Simulation summary

[evGW0@r²SCAN] bromellite (beryllium oxide), +2% axial strain in the [1-100] direction: computed bandgap energy = 11.02 eV [experimental value: unstrained BeO (wurtzite, P63mc): band gap = 10.6 eV]
[HSE06 hybrid DFT] CaPdZn in Imma: average DOS within approximately ±0.2 eV of the Fermi level = 0.428 states/eV per atom
[PET-MAD-S 1.6 (machine-learned potential)] Zr2BiSb in R3m, -0.75% uniaxial strain along [0001]: atomic volume = 25.8 A^3/atom
[PET-MAD-S 1.6 (machine-learned potential)] roquesite (copper indium sulfide), +3% biaxial strain parallel to (001): atomic volume = 21.5 A^3/atom [experimental value: unstrained CuInS2 (I-42d): volume = 21.22 Å³/atom (diffraction)]
[HSE06 hybrid DFT] In2Si2S3O3 in P1, +2% axial strain in the [001] direction: cell length a = 5.518 Å, lattice constant b = 5.694 Å, lattice constant c = 6.275 Å, volumetric mass density = 4.103 g/cm³, ⟨d_NN⟩ = 1.911 Å, minimum first-shell coordination distance d_min of Si = 1.629 Å
[TASK] Ga2Al2P3Sb in Cm: hole eff. mass (directional harmonic avg.) = 0.269 m_0
[HSE06+D3(BJ)] tantalum diselenide (TaSe2) in R-3m, +3% biaxial strain parallel to (0001): minimum optical phonon frequency ω_min at the Γ point (imaginary modes negative) = 153.3 cm^-1
[HSE06 hybrid DFT] Heusler YCu2In in Fm-3m (remark: without LO-TO splitting): ω_max(Γ) = 188 cm^-1